Calculated properties

hybrid DFT (HSE06) gives TlPO3 (P21/c) a V/N of 18.2 Å3/atom.

r2SCAN+rVV10 gives triclinic Hg11O4I2BrCl (No. 1) a V/N of 24.6 Å3/atom.

r2SCAN+rVV10 gives KTh2Ga2Ge2N2 (R-3m) a V/N of 21.7 Å3/atom.

r2SCAN+rVV10 gives triclinic Mn4(OH)9F7·H2O (No. 1) a V/N of 9.5 Å3/atom.

DFT (r2SCAN) gives NaAg3Bi3AuCr16O56 (I4) a V/N of 14.8 Å3/atom.

r2SCAN+rVV10 gives tetragonal KSr2Ni5Ge5 (No. 123) a V/N of 19.8 Å3/atom.

DFT (r2SCAN) gives triclinic Ca7Ge9O24 (No. 1) a V/N of 12.2 Å3/atom.

DFT (r2SCAN) predicts that orthorhombic Na2CaTeBr2 (No. 72) has a V/N of 29.0 Å3/atom.

DFT (r2SCAN) gives tetragonal Mg11Zn4ScS16 (No. 139) a V/N of 17.5 Å3/atom.

hybrid DFT (HSE06) gives monoclinic Sr2SbAs3O12 (No. 12) a V/N of 12.9 Å3/atom.

DFT (r2SCAN) gives rhombohedral U3Hf4P8 (No. 166) a V/N of 20.9 Å3/atom.

DFT (r2SCAN) predicts that tetragonal ReOsGaSi2 (No. 107) has a V/N of 13.4 Å3/atom.

DFT (PBEsol) predicts that Ni4Ge3As (Pm) has a V/N of 13.3 Å3/atom.

DFT (r2SCAN) gives triclinic CaNbO3 (No. 2) a V/N of 13.0 Å3/atom.

DFT (r2SCAN) gives monoclinic BiScO4 (No. 13) a V/N of 12.6 Å3/atom.

r2SCAN+D4 gives trigonal W6PoSe6S5 (No. 157) a V/N of 20.4 Å3/atom.

r2SCAN+U gives orthorhombic KNaBaCu4O8 (No. 42) a V/N of 14.6 Å3/atom.

In the lab, Mn2CrSbO6 (P21/c) shows a volume of 10.63 Å³/atom (300 K, diffraction). r2SCAN+U predicts that Mn2CrSbO6 (P21) has a V/N of 11.4 Å3/atom.

r2SCAN+rVV10 predicts that orthorhombic MgAl4As4Te (No. 36) has a V/N of 24.4 Å3/atom.

DFT (r2SCAN) predicts that orthorhombic ZnSc2Se4 (No. 62) has a V/N of 23.8 Å3/atom.

hybrid DFT (HSE06) predicts that orthorhombic La5Y3O12 (No. 24) has a V/N of 16.9 Å3/atom.

r2SCAN+rVV10 predicts that triclinic Zn11PdTe8Se4 (No. 1) has a V/N of 25.9 Å3/atom.

r2SCAN+U gives triclinic ZnMn12Al7Si11O44(AsO4) (No. 1) a V/N of 9.9 Å3/atom.

hybrid DFT (HSE06) predicts that CuGe7V8O32 (Cm) has a V/N of 9.6 Å3/atom.